CsCr3Se3S2 (space group #11) by PBE -> highest magnetic moment on any atom 2.76 Bohr magnetons, volume magnetization μ0M 0.00 T, E(lowest non-FM order) − E(FM) -48 meV per magnetic atom
Sr2Co2O5 (space group #26) by r2SCAN+U -> highest magnetic moment on any atom 2.83 Bohr magnetons, volume magnetization μ0M 0.00 T, E(lowest non-FM order) − E(FM) -171 meV per magnetic atom; vs lab value: SrCoO2.5 (Ima2): ordered moment 3.12 μB (for Co, give or take 0.13, the larger of two, on the octahedral site, at 10 K, by neutron diffraction, on a powder)
YMnFeO4 (space group #10) by r2SCAN+U -> highest magnetic moment on any atom 3.99 Bohr magnetons, volume magnetization μ0M 0.00 T, E(lowest non-FM order) − E(FM) -140 meV per magnetic atom
SrCaFe2O6 (space group #155) by r2SCAN+U -> highest magnetic moment on any atom 3.48 Bohr magnetons, volume magnetization μ0M 0.84 T, magnitude of the spin polarization at the Fermi level 100 %, E(lowest non-FM order) − E(FM) 61 meV per magnetic atom
LaMnC (space group P42/nnm) by r2SCAN -> highest magnetic moment on any atom 3.02 Bohr magnetons, volume magnetization μ0M 0.00 T, magnitude of the spin polarization at the Fermi level 0.0 %, E(lowest non-FM order) − E(FM) -29 meV per magnetic atom
UGeTe (space group #139) by r2SCAN -> highest magnetic moment on any atom 2.21 Bohr magnetons, volume magnetization μ0M 0.00 T, magnitude of the spin polarization at the Fermi level 0.0 %, E(lowest non-FM order) − E(FM) -6 meV per magnetic atom; vs lab value: ordered moment 1.5 μB (UGeTe type, for U)
Na2WTcO6 (space group #14) by r2SCAN -> highest magnetic moment on any atom 1.13 Bohr magnetons, volume magnetization μ0M 0.00 T, magnitude of the spin polarization at the Fermi level 0.0 %, E(lowest non-FM order) − E(FM) -242 meV per magnetic atom
V2OF3 (space group #38) by r2SCAN+U -> highest magnetic moment on any atom 1.93 Bohr magnetons, volume magnetization μ0M 0.83 T, E(lowest non-FM order) − E(FM) 3.4 meV per magnetic atom
VPd2Be2 (space group #99) by r2SCAN -> highest magnetic moment on any atom 1.26 Bohr magnetons, volume magnetization μ0M 0.19 T, magnitude of the spin polarization at the Fermi level 13 %, E(lowest non-FM order) − E(FM) 3 meV per magnetic atom
alpha-MnTe (space group #194) by HSE06+D3 -> highest magnetic moment on any atom 4.45 Bohr magnetons, volume magnetization μ0M 0.00 T, E(lowest non-FM order) − E(FM) -139 meV per magnetic atom; vs lab value: ordered moment 4.62 μB (single crystal, for Mn, 2 K, single-crystal neutron diffraction)
FeCu (space group #123) by r2SCAN -> highest magnetic moment on any atom 2.94 Bohr magnetons, volume magnetization μ0M 1.43 T, magnitude of the spin polarization at the Fermi level 53 %, E(lowest non-FM order) − E(FM) 74 meV per magnetic atom; vs lab value: Fe0.5Cu0.5 (alloy, Fm-3m): ordered moment 2.35 μB (for Fe, low-temperature saturation magnetization); FeCu (alloy, Fm-3m): saturation moment per atom 1.162 μB (0 K, saturation magnetization)
Ce3In (space group #221) by r2SCAN -> highest magnetic moment on any atom 1.34 Bohr magnetons, volume magnetization μ0M 0.47 T, magnitude of the spin polarization at the Fermi level 70 %, E(lowest non-FM order) − E(FM) 38 meV per magnetic atom